Computed values

| crystal | space group | theory | volume per atom [Å^3/atom] | observed |
|---|---|---|---|---|
| Mg$_{5}$VRh$_{6}$ | Cmmm | r²SCAN | 14.5 | - |
| CoAl2O4 | Fd-3m | HSE06 | 9.5 | - |
| YIr$_{2}$P | Pnma | r²SCAN | 16.4 | - |
| Lu$_{2}$MoO$_{6}$ | C2/c | HSEsol | 11.9 | - |
| Cd$_{2}$P$_{2}$Se$_{6}$ | R-3 | r2SCAN+rVV10 | 24.8 | - |
| Cu3Be | P4/mmm | r²SCAN | 10.5 | - |
| PbAl$_{2}$Te$_{4}$ | P4/nbm | r2SCAN+rVV10 | 32.0 | - |
| La$_{3}$Zn$_{3}$Ge$_{2}$SbO$_{14}$ | P3 | r²SCAN | 13.7 | La3Zn3Ge2SbO14 (C2): volume = 13.53 Å³/atom (diffraction) |
| Sc$_{5}$AsSe$_{4}$ | I4/m | r²SCAN | 20.4 | - |
| InGeSe | R-3m | vdW-DF3-opt2 | 27.7 | - |
| YNi$_{2}$Ga$_{5}$ | Immm | r²SCAN | 16.0 | - |
| ScTiN$_{2}$ | I4$_{1}$/amd | r²SCAN | 10.3 | - |
| Sc5Te5Se | C2/m | r²SCAN | 26.4 | - |
| K$_{2}$Cd$_{3}$GeP$_{4}$ | Cm | HSE06 | 25.4 | - |
| NbV$_{5}$ | P-3m1 | r²SCAN | 14.6 | - |
| La$_{4}$BiTe$_{7}$ | P-42m | r2SCAN+rVV10 | 31.9 | - |
| Sn2O3 | R-3 | vdW-DF3-opt2 | 17.2 | - |
| Pr3O4Br | Cmcm | r2SCAN+rVV10 | 20.1 | - |
| Ho$_{7}$S$_{8}$ | Fm-3m | r²SCAN | 21.8 | - |
| Ca$_{2}$PdCu | P2$_{1}$/m | r²SCAN | 23.5 | - |
| Li2SrSiO4 | P3121 | r²SCAN | 11.3 | - |
| ZrF$_{4}$ | P4$_{2}$/m | r²SCAN | 12.1 | volume = 12.04 Å³/atom (293 K, diffraction) |
| Mg$_{2}$GeS$_{4}$ | I-4 | r²SCAN | 22.9 | - |
| two-layer pseudowollastonite (CaSiO$_{3}$) | - | r2SCAN0 | 13.1 | volume = 13.27 Å³/atom (diffraction) |
| TmCuTe$_{2}$ | P3m1 | r²SCAN | 27.5 | - |
| SrZnGe$_{2}$ | Cmcm | r²SCAN | 22.1 | - |
| Ba$_{5}$CrN$_{5}$ | C2/m | r2SCAN+rVV10 | 24.4 | - |
| MgGaO(BO3) | Pnma | r²SCAN | 9.4 | - |
| Re$_{3}$Fe$_{13}$ | Amm2 | r²SCAN | 12.2 | - |
| TlScMo$_{2}$O$_{8}$ | P-3m1 | r²SCAN | 18.1 | - |
| ThAgSn2 | P4/mmm | r²SCAN | 25.3 | - |
| Ni$_{3}$As$_{2}$ | P-4m2 | r²SCAN | 13.7 | - |